Simulation summary

At the MACE-MPA-0 (machine-learned potential) level, L12 TiCo<sub>3</sub> (-0.75% biaxial strain in the (001) plane) shows a mean atomic volume of 12 A^3/atom. Experiment gives unstrained TiCo3 (Pm-3m) a volume of 11.38 Å³/atom (diffraction).
According to DFT-HSE06, hexagonal SiSn in No. 186 has a mean atomic volume of 27 A^3/atom.
According to CHGNet 0.3.0 (machine-learned potential), L11 CuNi in No. 166 has a mean atomic volume of 11 A^3/atom.
According to HISS, orthorhombic InBiO<sub>4</sub> in No. 65 has a mean atomic volume of 13 A^3/atom.
According to MACE-MPA-0 (machine-learned potential), tetragonal V<sub>2</sub>AgGa in No. 123 has a mean atomic volume of 15 A^3/atom.
At the DFT-PBEsol level, tetragonal GdGaAl<sub>3</sub> in No. 107 shows a mean atomic volume of 19 A^3/atom.
At the DFT-PBEsol level, rhombohedral Ge<sub>9</sub>C in No. 160 shows a mean atomic volume of 21 A^3/atom.
According to DFT-HSE06, Y2Co3Al in R-3m has a mean atomic volume of 16 A^3/atom.